crystal, symmetry, system, experimental value, method, result
ZnPbPF(100) surface, No. 129, film 4.0 angstroms in thickness, -, SevenNet-l3i5 (machine-learned potential), surface energy per unit area 0.3 J m-2
wurtzite aluminum arsenide, -, "substitutional tellurium on the arsenic site, site fraction 1/24", -, PET-MAD-S 1.6 (machine-learned potential), substitution energy E_sub 0.1 eV
europium strontium oxide (EuSrO₂), No. 123, -, -, PBE, calculated band-gap energy 0.0 eV
CdMgSSe(11-20) surface, No. 156, film 8.3 angstroms in thickness, -, PBEsol, EA 3.9 eV
PaBr₄ (protactinium tetrabromide), No. 141, -, volume = 30.98 Å³/atom (diffraction), PBEsol, mean atomic volume 30 Å³ per atom
4H-niobium diselenide, No. 187, "freestanding sheet, 5 monolayers", -, PBE+D3(BJ), density of electronic states g(E) within roughly 0.2 eV on either side of the Fermi level 0.867 states/eV per atom
Cd₂SeTe, No. 156, -, -, PBEsol, mean atomic volume 31 Å³ per atom
fluorite-type strontium chloride(110) surface, -, film 12.2 angstroms in thickness, -, PBEsol, EA 1.5 eV